Computed values

BaSnS2 (space group P21/c, monoclinic) by LDA -> lattice constant a 5.994 Å, lattice constant b 11.87 Å, lattice constant c 6.144 Å, density 4.907 g/cm³, mean distance to the nearest neighbour 2.666 Å, β of the conventional cell 97.59 °; vs experiment: a = 6.092, b = 12.162, c = 6.246 Å (monoclinic, P21/c setting, powder XRD, on the paper's own axes), density = 4.6298 g/cm³ (monoclinic, X-ray density)
In3GaP4 (space group P-43m), Te substituting for P, 12.5% Te by r2SCAN -> lattice constant a 5.901 Å, mean distance from the doped site to its 4 nearest neighbours 2.821 Å, change in volume per atom 5.820 %
SnSeO4 (space group Pnma), In substituting for Sn, 1 in 4 by PBEsol -> lattice constant a 8.684 Å, lattice constant b 5.746 Å, lattice constant c 7.348 Å, mean distance from the doped site to its 4 nearest neighbours 2.278 Å, change in volume per atom -1.341 %
InGaPAs (space group R3m, rhombohedral) by LDA -> lattice constant a 4.035 Å, lattice constant c 19.96 Å
MgCu2ZrC2 (space group P4/mmm, tetragonal) by PBE -> lattice constant a 4.634 Å, lattice constant c 3.764 Å
cubic silver oxide (space group Pn-3m, cubic) by PBEsol -> lattice constant a 4.715 Å, density 7.340 g/cm³, mean distance to the nearest neighbour 2.042 Å, shortest distance between two atoms 2.042 Å; vs experiment: a = 4.74 Å (C3 (cuprite type), diffraction), density = 7.14 g/cm³ (298 K)
Ga5AlAs6 (space group Pm, monoclinic), tin replacing gallium (site 4 of 5), substitution level 1/10 by r2SCAN -> lattice constant a 7.020 Å, lattice constant b 4.058 Å, lattice constant c 9.920 Å, mean distance from the doped site to its 4 nearest neighbours 2.631 Å, change in volume per atom 3.425 %
CrNb2CN2 (space group Immm, orthorhombic) by PBEsol -> lattice constant a 3.064 Å, lattice constant b 4.282 Å, lattice constant c 9.195 Å, density 7.649 g/cm³, mean distance to the nearest neighbour 2.115 Å, shortest distance between two atoms 2.101 Å
α-tungsten by PBEsol -> lattice constant a 3.156 Å, density 19.42 g/cm³, mean distance to the nearest neighbour 2.733 Å, mean distance from W to its 8 nearest neighbours 2.733 Å; vs experiment: a = 3.165 Å (cubic, 293 K, asymmetric X-ray film method), density = 19.1 g/cm³ (given as specific gravity)
Na3CaYSe4 (space group P-43m), La substituting for Y, 1 in 4 by PBEsol -> lattice constant a 6.512 Å, mean distance from the doped site to its 4 nearest neighbours 2.913 Å, change in volume per atom 1.414 %
Sc2AlN3 (space group P21/m, monoclinic), gallium replacing aluminum, substitution level 1/4 by LDA -> lattice constant a 4.380 Å, lattice constant b 4.354 Å, lattice constant c 6.757 Å, mean distance from the doped site to its 6 nearest neighbours 2.181 Å, change in volume per atom 0.782 %
B2 CaCd (space group Pm-3m, cubic) by PBEsol -> lattice constant a 3.769 Å, density 4.728 g/cm³, mean distance to the nearest neighbour 3.264 Å, shortest distance between two atoms 3.264 Å; vs experiment: a = 3.83 Å (bcc)
RhCo (space group R-3m, rhombohedral) by PBE -> lattice constant a 2.646 Å, lattice constant c 12.73 Å, density 10.45 g/cm³, mean distance to the nearest neighbour 2.614 Å, shortest distance between two atoms 2.614 Å
tungsten disilicide (space group Immm, orthorhombic), zinc replacing silicon, 1-in-18 doping, with -0.5% equibiaxial strain parallel to (100) by PBEsol -> lattice constant a 3.186 Å, lattice constant b 3.220 Å, lattice constant c 7.775 Å, mean distance from the doped site to its 10 nearest neighbours 2.618 Å, change in volume per atom 0.207 %
copper diphosphide (space group P21/c, monoclinic), silver replacing copper, substitution level 1/8 by PBEsol -> lattice constant a 5.796 Å, lattice constant b 4.799 Å, lattice constant c 7.481 Å, mean distance from the doped site to its 5 nearest neighbours 2.493 Å, change in volume per atom 2.121 %
TiSiC2 (space group P3m1, trigonal), vanadium replacing titanium (site 2 of 3), substitution level 1/9 by PBEsol -> lattice constant a 3.164 Å, lattice constant c 15.88 Å, mean distance from the doped site to its 4 nearest neighbours 1.908 Å, change in volume per atom -0.778 %